When Au1 S2 Ta1 (P-6m2) is calculated with linear response in PBEsol, the electron-phonon mass enhancement parameter λ is 0.24. When As1 Cd1 P1 (I2$_{1}$2$_{1}$2$_{1}$) is calculated with r2SCAN+rVV10, the ΔH$_{f}$ is -0.13 eV atom⁻¹. We ran r2SCAN on Ba1 Hg1 Mg1 (P6$_{3}$/mmc) and found that its net magnetization is 0.00 μB per atom. We ran r2SCAN+rVV10 on CaGeP2S6 (Pc) and found that its net magnetization is 0.00 μB per atom. We ran r2SCAN+rVV10 on Ag2 Br6 Ce1 (P-31m) and found that its calculated density is 5.26 g/cm3, its decomposition energy ΔE$_{d}$ (compound minus competing phases) is 0 meV atom⁻¹ and its cohesive energy per atom is 3.35 eV atom⁻¹. In experiments on Na3 O4 P1 (P-421c), the cohesive energy is 3550.7 kJ/mol (enthalpy of atomisation at 298 K). When Na3 O4 P1 (Pnma) is calculated with r2SCAN, the calculated density is 2.80 g/cm3 and the cohesive energy per atom is 4.59 eV atom⁻¹. When Br6 Ir1 Tl1 (R-3m) is calculated with rev-vdW-DF2, the calculated density is 5.16 g/cm3 and the decomposition energy ΔE$_{d}$ (compound minus competing phases) is 51 meV atom⁻¹. When Li5 Na3 O8 Si2 (C2/c) is calculated with r2SCAN, the ε$_{inf}$ is 2.46, the lowest optical phonon frequency is 65 cm^-1, the highest phonon frequency at Γ with the non-analytical term correction is 993 cm^-1 and the inverse effective dielectric constant (1/ε$_{∞}$ − 1/ε_0) is 0.297. When Ru2ZrGa (Fm-3m) is calculated with r2SCAN, the net magnetization is 0.00 μB per atom. When Ag1 Rb1 Te1 (P2$_{1}$3) is calculated with r2SCAN, the conduction-band effective mass is 0.24 m_e. Experiment gives As2 O7 Ti1 (C2/c) a volume of 12.46 Å³/atom (298 K, diffraction). When As2 O7 Ti1 (C2/c) is calculated with r2SCAN, the atomic volume is 12.6 Å3/atom. When pyroxene CaZnGe$_{2}$O$_{6}$ is calculated with r2SCAN, the wave-like tunneling fraction of the lattice thermal conductivity at 300 K calculated with r2SCAN is 13 %, the lattice thermal conductivity anisotropy ratio κ$_{max}$/κ$_{min}$ at 300 K (BTE, r2SCAN) is 1.78, the κ$_{lat}$ along the lowest-conductivity axis (T = 300 K, BTE, r²SCAN) is 3.15 W m⁻¹ K⁻¹, the mean phonon Γ/ω (r2SCAN, 300 K) is 2.4 %, the maximum directional lattice thermal conductivity at 300 K from the Boltzmann transport equation with r2SCAN is 5.61 W m⁻¹ K⁻¹ and the mean free path above which phonons carry half of the heat at 300 K (Boltzmann transport, r²SCAN) is 22.9 nm. We ran r2SCAN+rVV10 on Cl4 Cs2 Sn1 (Aea2) and found that its atomic volume is 37.0 Å3/atom. When As1 Ga1 O4 (I4$_{1}$md) is calculated with HSE06, the theoretical VBM–CBM gap is 2.53 eV. We ran r2SCAN on OsO2Cl (Cmcm) and found that its atomic volume is 17.3 Å3/atom. We ran r2SCAN+rVV10 on Br6 Cs4 Ge1 (R-3c) (no spin) and found that its calculated density is 4.07 g/cm3 and its cohesive energy per atom is 3.13 eV atom⁻¹.